Computed values

orthorhombic SrAg₂SnS₄ (space group I222, No. 23)
functional: HSE06
calculated smallest direct gap: 1.85 eV
calculated band gap with SOC: 1.11 eV

rhombohedral LaWN₃
functional: HSE06
calculated smallest direct gap: 2.22 eV
measured: smallest direct gap 2.2 eV (powder)

hexagonal YNbN₂ (space group P6₃/mmc, No. 194)
functional: HSE06
calculated smallest direct gap: 0.76 eV

Ag2BeSnTe4 (space group I-4)
functional: HSE06
calculated smallest direct gap: 1.19 eV